Calculated properties

Crystal & Symmetry & Case & Method & Remark & Result & observed \\
\hline
Ge7C & No. 44 & neutral germanium monovacancy (site 7 of 7), germanium-rich, 32 atoms/cell & HSE06 & doubtful: it includes the strain energy of another functional's geometry & defect formation energy 1.6 eV & - \\
ScNiCu (110) & No. 107 & 11.3 Å thick & r2SCAN & - & surface energy γ 1.3 J/m² & - \\
SrNi2Ga9 & No. 191 & - & MS-B86bl & - & density of electronic states g(E) within roughly 0.4 eV on either side of the Fermi level 0.335 states/eV per atom & - \\
Ta3Mo5 & No. 160 & neutral tantalum-on-molybdenum antisite (site 1 of 5), tantalum-rich, 32 atoms/cell & PET-OMat-S (machine-learned potential) & - & defect formation energy -0.4 eV & - \\
Pt4NiGa (100) & No. 65 & 7.8 Å thick & PET-OMat-S (machine-learned potential) & - & surface energy γ 1.8 J/m² & - \\
trirutile MgBi2O6 & - & - & HISS+SOC & - & calculated Eg 2.1 eV & optical gap = 1.8 eV (at an unstated temperature, on a degenerate n-type polycrystal) \\
Cu2CdGeSTe3 (010) & No. 8 & 8.4 Å thick & HSE06 & - & surface energy γ 0.4 J/m² & - \\
Cd3Sn2PbAs3Sb3 & Cm & - & PET-OMat-S (machine-learned potential) & - & Hill-averaged shear modulus GH 13.40 GPa; Young's modulus (Voigt–Reuss–Hill average) 35.70 GPa; highest zone-center phonon frequency of the computed cell 205.4 cm^-1; CdSnAsSb–CdPbAsSb mixing energy (R3m endmembers as reference) -1.194 meV atom⁻¹; ν (Hill average) 0.332; longitudinal sound velocity vl (polycrystalline) 3.060 km s⁻¹ & - \\
Y5Ru4Ni (101) & No. 123 & 6.6 Å thick & r2SCAN+rVV10 & - & surface energy γ 2.1 J/m² & - \\
Ca2MgNi4Sb3 & No. 115 & indium incorporated on the magnesium sublattice, 1-in-4 replacement & PBEsol & - & cell parameter a 4.281 angstrom; c-axis length 10.28 angstrom; mean dopant–neighbour distance over the 4 closest atoms 2.525 angstrom; lattice volume change on a per-atom basis 0.472 % & - \\
ordered Cd0.5Hg0.5S & No. 26 & tellurium incorporated on the sulfur sublattice (site 2 of 2), 1-in-16 replacement & AM05 & - & calculated widest gap in the density of states around EF 0.418 eV; calculated highest occupied to lowest unoccupied eigenvalue gap 0.418 eV & - \\
K2NaCdF6 & No. 87 & - & r2SCAN & - & cell parameter a 5.984 angstrom; c-axis length 8.732 angstrom & - \\
ordered Ta0.375Nb0.625As0.375P0.625 & No. 1 & - & r2SCAN & - & density of electronic states g(E) within roughly 0.4 eV on either side of the Fermi level 0.201 states/eV per atom & - \\
FePtNi2 (100) & No. 139 & 5.5 Å thick & BEEF-vdW & - & WF 5.0 eV & - \\
Sn7Ge2Si7 & P2 & Sb substituting for Sn (site 4 of 5), 1 in 14 & HSE06 & - & substitutional energy 0.8 eV & - \\
Ca4Cu & No. 221 & neutral calcium monovacancy (12-fold site), supercell of 40 atoms & r2SCAN & - & density of electronic states g(E) within roughly 0.4 eV on either side of the Fermi level 0.948 states/eV per atom & - \\
ordered Mg0.25Cd0.5Zn0.25Se & No. 156 & bismuth incorporated on the selenium sublattice (next to 3 Mg and 1 Zn), 1-in-16 replacement & r2SCAN & - & cell parameter a 4.229 angstrom; c-axis length 14.06 angstrom; mean dopant–neighbour distance over the 4 closest atoms 2.761 angstrom; lattice volume change on a per-atom basis 2.096 % & - \\
PbCd5S3Se3 & No. 8 & neutral sulfur monovacancy (next to 4 Cd), 36-atom supercell, elemental reference states & MACE-MPA-0+D3(BJ) (machine-learned potential) & - & defect formation energy 2.7 eV & - \\
ordered Hg0.5Zn0.5S0.75Te0.25 (11-20) & No. 156 & 10.1 Å thick & HSE06 & - & calculated direct gap Eg,dir 1.438 eV & - \\
In2Ga3AsSb4 & R3m & (11-20) surface, 6.6 Å film & HSEsol & - & electron affinity χ 4.4 eV & - \\
NbMo3S3Se5 & Cm & neutral Mo vacancy (next to 2 S and 4 Se), 24-atom cell, from the pure elements & PET-OMat-S (machine-learned potential) & doubtful: it includes the strain energy of another functional's geometry & defect formation energy 5.2 eV & - \\
InSnBr3 (11-20) & No. 148 & 7.8 Å thick & r2SCAN & - & electron affinity χ 3.4 eV & - \\
LaRuCoB2 & I-4m2 & (100) surface, 11.3 Å film & BLYP & - & WF 3.8 eV & - \\
SrMg2F6 (11-20) & No. 162 & 5.2 Å thick & PBEsol & - & surface energy γ 0.6 J/m² & - \\